La2Ir3AgGa4 in P-4m2, neutral Ir vacancy (5-fold site), 30-atom cell by r2SCAN+SOC → density of states within about 0.4 eV of the Fermi level 0.626 states/eV per atom
Hf₂SnS₅Se, vanadium-for-Hf substitution (next to 6 S) in a sheet, 1 out of 6 by HSEsol → calculated widest gap near the Fermi level 0.924 eV, calculated gap between filled and empty levels 0.924 eV, net spin moment of the cell 1 μB, largest spin moment on one atom 1.133 μB
Ti4VPd3 in P4/mmm by DFT (PBEsol) (remark: without LO-TO splitting) → top optical phonon 333 cm⁻¹
Pd₃Cu₂ in I4/mmm by hybrid DFT (HSE06) → calculated band gap 0.00 eV
Zr₈N₃O₂(110) surface in C2/m, 16.5-Å-thick slab by HISS (remark: doubtful: it includes the strain energy of another functional's geometry) → surface energy 1.97 J/m²
Sc2HfIr9 in P4/mmm, Pt substituting for Ir (site 1 of 4), 1 in 18 by DFT (r2SCAN) → density of states within about 0.4 eV of the Fermi level 0.828 states/eV per atom
Sr2CaPd3Sb4 in C222, In substituting for Pd (8-fold site), 1 in 9 by hybrid DFT (HSE06) → substitution energy 0.24 eV
YPSe in Cm by DFT (r2SCAN) → lattice constant a 5.413 Å, lattice constant b 17.51 Å, lattice constant c 3.746 Å
V₄MoMn₅(110) surface in P4/mmm, 4.0-Å-thick slab by HISS → calculated band gap 0.00 eV
Ag₂AlTe₃(010) surface in Cc, 13.3-Å-thick slab by hybrid DFT (HSE06) → density of states within about 0.2 eV of the Fermi level 0.588 states/eV per atom
LaAuO(101) surface in P4/nmm, 10.6-Å-thick slab by MS-PBEl → ionization potential 3.98 eV
MgCd₅S₄Te₂ in P3m1, neutral vacancy on the S sublattice (site 2 of 4), 36-atom cell, μi = μi(pure element) by hybrid DFT (HSE06) → defect formation energy 3.26 eV
K₂Mg₂AsBi in P4mm, Cu-for-Mg substitution, 1 out of 8 by r2SCAN+rVV10 → substitution energy 1.93 eV
tetragonal yttrium disilicide, Lu-for-Y substitution, 1 out of 10 by SevenNet-0 (machine-learned potential) → substitution energy 0.32 eV
Hf₃ZrSe₃Te₅ in P3m1 by OFR2 → density of states within about 0.4 eV of the Fermi level 0.191 states/eV per atom
BaCu₃O₄ in Cmmm by DFT (r2SCAN) → lattice constant a 5.507 Å, lattice constant b 10.97 Å, lattice constant c 3.954 Å, density 5.447 g/cm³, mean distance to the nearest neighbour 2.029 Å, mean distance from Ba to its 8 nearest neighbours 2.809 Å [experiment: a = 5.5, b = 10.98 Å (X-ray diffraction, on the paper's own axes)]